First-principles data

crystal & symmetry & case & functional & result & measured \\
\hline
Sr2In2O5 & Ima2 & on the lattice of Ba2In2O5 & PBEsol & calculated band gap 0.81 eV & - \\
ordered PbHf0.5Ti0.5O3 & P4/mmm, No. 123 & pressurized to 6 GPa & r2SCAN & hole mass (harmonic mean over directions) 0.448 m_e & - \\
AlBN2 & R3m, No. 160 & - & rev-vdW-DF2 & calculated smallest direct gap 4.011 eV & - \\
AgLiO & P4/mmm, No. 123 & - & revPBE & volume 12.9 Å³ per atom & - \\
hcp Tl & - & - & PBE & resistivity times mean free path, ρλ (along c) 9.202 10⁻¹⁶ Ω m² & - \\
ordered W0.875Mo0.125 & P-4m2, No. 115 & +1% uniaxial deformation along [110] & EAM (force field) & energy relative to the unstrained cell 1.659 meV/atom; uniaxial stress, positive in tension 3.218 GPa & - \\
NiAs-type MgTe & P63/mmc, No. 194 & - & revPBE & volume 27.3 Å³ per atom & MgTe (P63mc): volume = 32.42 Å³/atom (diffraction) \\
B27 TiSi & - & ε_biax = +1.2% in the (100) plane & PBE & density of states within about 0.2 eV of the Fermi level 0.318 states/eV per atom; energy relative to the unstrained cell 3.106 meV/atom; mean in-plane stress, positive in tension 3.255 GPa & - \\
ordered Sr0.5Ca0.5F2 & Fd-3m, No. 227 & - & PET-MAD-S 1.6 (machine-learned potential) & energy relative to the R-3m order 0.078 meV/atom & - \\
MgCoO2 & Cm, No. 8 & - & SevenNet-l3i5 (machine-learned potential) & volume 12.2 Å³ per atom & - \\
Ru2HgSi & P4/mmm, No. 123 & +2.4% uniaxial deformation along [110] & revPBE & density of states within about 0.2 eV of the Fermi level 1.070 states/eV per atom; mean Fermi velocity 3.102 10⁵ m/s & - \\
ScYAl2O6 & Imm2, No. 44 & - & r2SCAN & formation energy -3.55 eV per atom & - \\